GGA-PBE run on CaCN2 in R-3m, rhombohedral finished: unit cell dimension a = 3.716 angstrom, lattice parameter c = 14.86 angstrom; vs experimental value: a = 3.67, c = 14.85 Å (CsCl2I type)
GGA-PBEsol run on Ga4AlN3P2 in Cm, Si substituting for N (next to 3 Al and 1 Ga), 1 in 9 finished: unit cell dimension a = 5.983 angstrom, b lattice parameter = 3.455 angstrom, lattice parameter c = 14.58 angstrom, average distance from the dopant site to its 4 nearest neighbors = 2.343 angstrom, per-atom volume change ΔV/V_0 = 4.069 %
GGA-PBEsol run on ScInAl2O6 in R3 finished: unit cell dimension a = 5.127 angstrom, lattice parameter c = 13.58 angstrom
GGA-PBE run on Si7C in Amm2, orthorhombic, Sb replacing Si (Sb_Si) (site 5 of 5), on 1 of 28 sublattice sites finished: unit cell dimension a = 3.761 angstrom, b lattice parameter = 7.371 angstrom, lattice parameter c = 10.44 angstrom, average distance from the dopant site to its 4 nearest neighbors = 2.616 angstrom, per-atom volume change ΔV/V_0 = 2.394 %
GGA-PBE run on Pt2GeSi in P21/m, monoclinic finished: unit cell dimension a = 5.735 angstrom, b lattice parameter = 3.673 angstrom, lattice parameter c = 6.140 angstrom, density = 12.61 g/cm^3, mean nearest-neighbor separation = 2.464 angstrom, β angle of the conventional unit cell = 90.25 deg
GGA-PBEsol run on NiCaGeH in P4/nmm, tetragonal finished: unit cell dimension a = 3.948 angstrom, lattice parameter c = 7.561 angstrom; vs experimental value: a = 3.999, c = 7.76 Å (diffraction)
GGA-PBEsol run on SnSi2Ge3 in P3m1, trigonal finished: unit cell dimension a = 4.055 angstrom, lattice parameter c = 9.967 angstrom, density = 4.595 g/cm^3, mean nearest-neighbor separation = 2.437 angstrom, minimum interatomic distance excluding H atoms = 2.391 angstrom
GGA-PBEsol run on Cd5S3Se2 in R3m, rhombohedral, Sb replacing Se (Sb_Se) (site 1 of 2), 16.7% Sb substitution finished: unit cell dimension a = 4.191 angstrom, lattice parameter c = 52.17 angstrom, average distance from the dopant site to its 4 nearest neighbors = 2.729 angstrom, per-atom volume change ΔV/V_0 = 1.220 %
GGA-PBEsol run on Mg3ZnS2Te2 in Cmm2 finished: unit cell dimension a = 8.405 angstrom, b lattice parameter = 8.522 angstrom, lattice parameter c = 5.895 angstrom
r²SCAN run on YAP (AlYO3) finished: unit cell dimension a = 5.326 angstrom, b lattice parameter = 7.378 angstrom, lattice parameter c = 5.180 angstrom; vs experimental value: a = 3.68 Å (perovskite, pseudocubic one-formula cell, on the paper's own axes)
PBE+D3(BJ) run on Al2SeS in P-6m2, hexagonal, P replacing Se (P_Se), 12.5% P substitution finished: unit cell dimension a = 3.655 angstrom, lattice parameter c = 15.68 angstrom, average distance from the dopant site to its 3 nearest neighbors = 2.295 angstrom, per-atom volume change ΔV/V_0 = -0.907 %
GGA-PBEsol run on AlGaInP3 in P3m1, trigonal, Zn replacing Ga (Zn_Ga) (site 1 of 2), on 1 of 6 sublattice sites finished: unit cell dimension a = 3.932 angstrom, lattice parameter c = 19.58 angstrom, average distance from the dopant site to its 4 nearest neighbors = 2.385 angstrom, per-atom volume change ΔV/V_0 = -0.330 %
r²SCAN run on MoAl5 in C2/c, Pb substituting for Al (next to 10 Al and 2 Mo), 1 in 30 finished: unit cell dimension a = 8.567 angstrom, b lattice parameter = 4.933 angstrom, lattice parameter c = 9.245 angstrom, average distance from the dopant site to its 12 nearest neighbors = 2.882 angstrom, per-atom volume change ΔV/V_0 = 2.220 %
GGA-PBE run on Ni3Pt3Fe2 in P4mm, tetragonal, Cu replacing Ni (Cu_Ni) (next to 4 Fe, 4 Ni and 4 Pt), 16.7% Cu substitution finished: unit cell dimension a = 3.818 angstrom, lattice parameter c = 7.269 angstrom, average distance from the dopant site to its 12 nearest neighbors = 2.630 angstrom, per-atom volume change ΔV/V_0 = 0.633 %
r²SCAN run on ZnMgK2F6 in Fm-3m, cubic, Tl replacing Mg (Tl_Mg), 14.3% Tl substitution finished: unit cell dimension a = 8.128 angstrom, average distance from the dopant site to its 6 nearest neighbors = 2.274 angstrom, per-atom volume change ΔV/V_0 = 3.834 %
GGA-PBEsol run on GeSi2N4 in Pm, S substituting for N (site 5 of 8), 1 in 16 finished: unit cell dimension a = 7.886 angstrom, b lattice parameter = 2.999 angstrom, lattice parameter c = 7.930 angstrom, average distance from the dopant site to its 3 nearest neighbors = 2.193 angstrom, per-atom volume change ΔV/V_0 = 4.595 %
GGA-PBE run on Al4Te2SeS in Pm, monoclinic, Sn replacing Al (Sn_Al) (site 1 of 4), ε_biaxial = +0.5%, strain plane (100) in the ordered-cell basis, Sn doping level 12.5% finished: unit cell dimension a = 6.359 angstrom, b lattice parameter = 3.997 angstrom, lattice parameter c = 9.571 angstrom, average distance from the dopant site to its 4 nearest neighbors = 2.715 angstrom, per-atom volume change ΔV/V_0 = 3.786 %
GGA-PBEsol run on Mg3Zn2O5 in Immm finished: unit cell dimension a = 2.999 angstrom, b lattice parameter = 4.235 angstrom, lattice parameter c = 14.98 angstrom, density = 4.952 g/cm^3, mean nearest-neighbor separation = 2.111 angstrom, min. internuclear distance = 2.104 angstrom
GGA-PBE run on La2HfWO8 in Pc finished: unit cell dimension a = 7.805 angstrom, b lattice parameter = 5.572 angstrom, lattice parameter c = 7.993 angstrom
GGA-PBEsol run on InGaAsSb in P3m1 finished: unit cell dimension a = 4.298 angstrom, lattice parameter c = 7.087 angstrom, density = 5.582 g/cm^3, mean nearest-neighbor separation = 2.552 angstrom, min. internuclear distance = 2.464 angstrom
r²SCAN run on Zn3CaO4 in Amm2, orthorhombic, N replacing O (N_O) (next to 2 Ca and 2 Zn), 6.25% N substitution finished: unit cell dimension a = 3.361 angstrom, b lattice parameter = 7.880 angstrom, lattice parameter c = 8.330 angstrom, average distance from the dopant site to its 4 nearest neighbors = 2.076 angstrom, per-atom volume change ΔV/V_0 = 0.620 %
GGA-PBEsol run on In2CuS4 in Fd-3m, cubic finished: unit cell dimension a = 10.45 angstrom, density = 4.912 g/cm^3, mean nearest-neighbor separation = 2.367 angstrom, mean interatomic distance between copper and its 4 nearest neighbouring atoms = 2.272 angstrom
GGA-PBEsol run on xenotime-type LuPO4 finished: unit cell dimension a = 6.795 angstrom, lattice parameter c = 5.952 angstrom, density = 6.524 g/cm^3, mean nearest-neighbor separation = 1.665 angstrom, min. internuclear distance = 1.548 angstrom; vs experimental value: a = 6.785, c = 5.947 Å (xenotime, single crystal, single-crystal X-ray diffraction), density = 6.53 g/cm³
r²SCAN run on full-Heusler Co2ZrGa in Fm-3m, Pb substituting for Ga, 1 in 8 finished: unit cell dimension a = 6.070 angstrom, average distance from the dopant site to its 8 nearest neighbors = 2.701 angstrom, per-atom volume change ΔV/V_0 = 2.241 %
GGA-PBEsol run on Ge3Si3N8 in R3, rhombohedral finished: unit cell dimension a = 9.409 angstrom, lattice parameter c = 5.777 angstrom
r²SCAN run on WGeSi in Cm, monoclinic finished: unit cell dimension a = 7.984 angstrom, b lattice parameter = 4.625 angstrom, lattice parameter c = 12.23 angstrom
GGA-PBE run on CdS in P63mc, hexagonal finished: unit cell dimension a = 4.186 angstrom, lattice parameter c = 13.65 angstrom, density = 4.634 g/cm^3, mean nearest-neighbor separation = 2.561 angstrom, min. internuclear distance = 2.560 angstrom; vs experimental value: CdS (wurtzite, zincblende): density = 4.82 g/cm³ (300 K)
GGA-PBE run on MoRuK2O6 in P4/mmm, tetragonal finished: unit cell dimension a = 3.932 angstrom, lattice parameter c = 7.862 angstrom
r²SCAN run on SnSi2 in P3m1, trigonal finished: unit cell dimension a = 4.098 angstrom, lattice parameter c = 20.37 angstrom
GGA-PBE run on Co4RuSi10 in C2/m, monoclinic, Pd replacing Co (Pd_Co) (site 1 of 2), on 1 of 8 sublattice sites finished: unit cell dimension a = 6.769 angstrom, b lattice parameter = 19.13 angstrom, lattice parameter c = 3.808 angstrom, average distance from the dopant site to its 8 nearest neighbors = 2.488 angstrom, per-atom volume change ΔV/V_0 = 2.207 %
r²SCAN run on Al3Ga3N5P in P3m1, trigonal finished: unit cell dimension a = 3.248 angstrom, lattice parameter c = 16.07 angstrom
PBE+D3(BJ) run on Bi6TeSe5 in P3m1, trigonal, Cl replacing Se (Cl_Se) (site 4 of 5), on 1 of 15 sublattice sites finished: unit cell dimension a = 4.281 angstrom, lattice parameter c = 22.67 angstrom, average distance from the dopant site to its 3 nearest neighbors = 2.947 angstrom, per-atom volume change ΔV/V_0 = 0.645 %